{"formula": "double perovskite La2CoPtO6", "xc": "HISS", "calculated band gap [eV]": 3.92}
{"formula": "tetragonal Zr5Rh4Cu", "sg": "P4/mmm", "case": "(110) slab, film thickness 4.6 Å", "xc": "AM05", "calculated band gap [eV]": 0.00}
{"formula": "monoclinic PdAu6In2", "sg": "C2/m", "case": "(001) slab, film thickness 8.0 Å", "xc": "DFT-HSE06", "calculated band gap [eV]": 0.00}
{"formula": "anti-rutile Ti2N", "case": "(110) slab, film thickness 3.5 Å", "xc": "DFT-HSE06", "calculated band gap [eV]": 0.00}
{"formula": "rhombohedral LaCuSO", "sg": "R3m", "xc": "GW (G0W0@r2SCAN)", "calculated band gap [eV]": 3.26, "experiment": "LaCuSO (P4/nmm): band gap 3.1 eV"}
{"formula": "trigonal Co5Pd", "sg": "P-3m1", "case": "(10-10) slab, film thickness 6.6 Å", "xc": "HISS", "calculated band gap [eV]": 0.00}
{"formula": "cubic Tl2GeF6", "sg": "Fm-3m", "case": "(110) slab, film thickness 12.0 Å", "xc": "DFT-HSE06", "calculated band gap [eV]": 6.02}
{"formula": "monoclinic MgHg4SSe4", "sg": "Cm", "xc": "DFT-PBEsol", "calculated band gap [eV]": 0.00}